[LDA] ordered Na0.5Li0.5Se (P63/mmc, #194): lowest zone-center optical phonon frequency (negative if imaginary) = 12.44 cm-1
[PBE] PdCo4Fe5 (P4/mmm, #123), +1% equibiaxial strain in (001): lattice parameter a = 2.825 Å, c = 15.08 Å, theoretical density = 8.569 g/cc, average nearest-neighbor distance = 2.480 Å, shortest Pd–neighbor distance in the first coordination shell = 2.688 Å, maximum first-shell Pd–neighbour separation r_max = 2.825 Å
[MACE-MPA-0+D3(BJ) (machine-learned potential)] GaInLu2O6 (P-3m1, #164): lowest zone-center optical phonon frequency (negative if imaginary) = -124.0 cm-1
[r²SCAN+rVV10] TaHfSSe3 (P3m1, #156): electronic DOS in a window of about ±0.4 eV centered on the Fermi energy = 0.316 states/eV per atom
[PBEsol] NaBiS2 (R-3m) (remark: without LO-TO splitting): ω_max(Γ) = 253 cm-1
[PBE] CoF3 (R-3c, #167), under +5.4% shear between [11-20] and [0001] (remark: doubtful): average nearest-neighbor distance = 1.885 Å, shortest Co–neighbor distance in the first coordination shell = 1.866 Å, maximum first-shell Co–neighbour separation r_max = 1.919 Å
[PBEsol] SnS (Pnma), -2.4% biaxial strain in the (010) plane, other dimensions held (remark: doubtful): mean electronic dielectric constant ε∞ = 23.25, polarization-averaged long-wavelength refractive index = 4.822 [measured: SnS (Pnma): refractive index 3.6 (single crystal, doped, infrared reflectivity); unstrained SnS (Pnma): electronic permittivity 14 (single crystal, along c, 300 K, oscillator fit to polarised far-infrared reflectivity)]
[PBEsol] Pt2TiHg (Fm-3m, #225): lowest zone-center optical phonon frequency (negative if imaginary) = 74.29 cm-1
[GW (G₀W₀@PBEsol)] GaInO3 (R3m, #160): computed Eg (direct) = 2.961 eV [measured: GaInO3 (β-Ga2O3 type, C2/m): band gap 3.3 eV (approximate)]
[r2SCAN] B2PSb (R3m, #160): volume per atom = 15 Å3/atom
[HSE06@PBE] InBa2SbSe5 (Cmc21, #36), under biaxial strain of +3% in the (001) plane, other dimensions fixed: computed Eg (direct) = 1.882 eV
[PBEsol] InAu (P4/mmm, #123), initial symmetry P4/mmm: bulk modulus = 104 GPa
[PET-OMat-S (machine-learned potential)] Sn3Ge2C9 (R3m, #160): stiffness matrix element C44 = 14.53 GPa
[PBEsol] B2 AuMg (Pm-3m, #221): bulk modulus = 94 GPa
[LDA] AlBP2 (P-3m1, #164) (remark: doubtful: the cell's symmetry or starting geometry may have kept it from a lower structure): electronic DOS in a window of about ±0.2 eV centered on the Fermi energy = 0.317 states/eV per atom
[PET-MAD-S 1.6 (machine-learned potential)] TiSnSr2O6 (I4/m, #87), -1% equibiaxial strain in (100): strain-induced change in total energy = 2.771 meV/atom, mean in-plane normal stress in the tension-positive convention = -3.578 GPa
[PBEsol] MgCd2ZnO4 (Pm): lattice parameter a = 5.275 Å, b = 3.409 Å, c = 6.130 Å, theoretical density = 5.702 g/cc, average nearest-neighbor distance = 2.023 Å, β (conventional cell) = 90.04 degrees
[PBEsol] ScAgTe2 (P4/mmm, #123), 1 GPa: electronic DOS in a window of about ±0.2 eV centered on the Fermi energy = 0.423 states/eV per atom
[SCAN] MoTiSi2 (Pmmm, #47): E_f = -0.3 eV per atom
[GW (G₀W₀@PBE)] InScO3 (P63/mmc), on the lattice of InGaO3: computed Eg (direct) = 4.083 eV
[rev-vdW-DF2] W3TaS8 (Pmm2, #25), -1% equibiaxial strain in (010): computed energy gap = 0.0 eV
[r2SCAN] ReMoS2Te2 (P3m1, #156) (remark: doubtful: it includes the strain energy of another functional's geometry): E_f = -0.3 eV per atom
[r2SCAN] Na2GeO3 (Cmc21, #36), +3% equibiaxial strain in (001): maximum first-shell Ge–neighbour separation r_max = 1.827 Å, lattice strain perpendicular to the (001) planes = -2.140 %
[r2SCAN] ordered GaSe0.5S0.5, 2D slab (remark: doubtful): conduction band minimum below the vacuum level = 3.5 eV